Computed values

compound	symmetry	case	method	ionization potential [eV]	experimental value
ZnBe2Se3	Cc	(010) surface, ending in ZnBeSe over Se, from the bulk band edges	DFT-HSE06	6.31	-
(0001) Ba₂La₂CoTe₂O₁₂ surface	R3̄, #148	terminated by Ba over 3 O, from the bulk band edges	DFT-HSE06	4.78	-
(0 0 1) anatase TiO₂ surface	I4₁/amd, #141	terminated by O over Ti, from the bulk band edges	DFT-HSE06	7.91	ionisation energy = 7.99 eV ((001) face, photoelectron spectroscopy)
(0 0 1) Bi₂CuO₄ surface	P4/ncc, #130	terminated by CuO₄ over 4 Bi, from the bulk band edges	DFT-r2SCAN	4.86	-